Calculated properties

TiCr5In2 intermetallic (space group P-4m2) by PET-OMat-S (machine-learned potential) (remark: without LO-TO splitting) => highest-frequency Γ mode without LO–TO splitting 263 1/cm
3R-CuInO2 by PBEsol (remark: without LO-TO splitting) => highest-frequency Γ mode without LO–TO splitting 656 1/cm [observed: highest zone-centre phonon 678 cm⁻¹ (3-layer polytype, powder, Raman)]
Al2 La6 N1 O1 (space group Fm-3m) by MACE-MPA-0 (machine-learned potential) (remark: without LO-TO splitting) => highest-frequency Γ mode without LO–TO splitting 306 1/cm
strontium zirconium platinum antimonide Sr2ZrPt3Sb4 (space group P-4m2) by PBEsol (remark: without LO-TO splitting) => highest-frequency Γ mode without LO–TO splitting 220 1/cm
Fe2Pd3Ni3 intermetallic (space group Pmmm) by MACE-MPA-0 (machine-learned potential) (remark: without LO-TO splitting) => highest-frequency Γ mode without LO–TO splitting 231 1/cm
In6 S1 Se3 Te2 (space group P3m1) by rev-vdW-DF2 (remark: without LO-TO splitting) => highest-frequency Γ mode without LO–TO splitting 234 1/cm
iron gallium silicide Fe6GaSi (space group P-6m2) by SevenNet-l3i5 (machine-learned potential) (remark: without LO-TO splitting) => highest-frequency Γ mode without LO–TO splitting 308 1/cm
MgSc4Ir2 intermetallic (space group R-3m) by PBEsol (remark: without LO-TO splitting) => highest-frequency Γ mode without LO–TO splitting 308 1/cm